Crystal, Symmetry, System, Method, Mean atomic volume [Å³/atom], measured
WCo, Pmma, -, r2SCAN+rVV10, 12.7, -
RuFeP4, P2/m, +2% biaxial strain in the (001) plane, MACE-MPA-0 (machine-learned potential), 14.1, -
MgPb2SnTe4, P2/m, -, GGA-PBEsol, 31.0, -
Mn2MoN, R3m, -, PET-OMat-S (machine-learned potential), 10.7, -
Nb2FeIr, P4/mmm, -, GGA-PBEsol, 14.8, -
PbSi7C2, Cm, -, GFN1-xTB (tight binding), 18.5, -
lead monosulfide, Cmcm, P = 8 GPa, rev-vdW-DF2, 22.7, "PbS (Fm-3m) at ambient pressure: volume 25.86 Å³/atom (120 K, diffraction)"
oxygen difluoride, Pnma, -, vdW-DF-cx, 15.3, -
Ru3Pd3Al5Ge, Cmm2, -, PET-OMAD-S (machine-learned potential), 13.6, -
Nb2Os, P-3m1, -, OFR2, 16.2, -
iron monosilicide, Pm-3m, biaxially strained by +0.5% in the (111) plane, r2SCAN+rVV10, 10.1, -
Ga5AlP2As4, Pmm2, -, PET-MAD-S 1.6 (machine-learned potential), 22.0, -
C10H16N4O4, P2_1/c, -, HSE06+D3(BJ), 9.2, "volume 9.47 Å³/atom (100 K, diffraction)"
Li2RaPbSe4, I-42m, -, MS0, 28.8, -
orthorhombic cadmium diphosphide, -, P = 1 GPa, HSE, 23.1, CdP2 (Pna21) at ambient pressure: volume 23.07 Å³/atom (diffraction)
TiCo2CuAlGa, Pmm2, "Pmm2 site ordering, fraction of unlike pairs = 0%", GGA-PBEsol, 12.2, -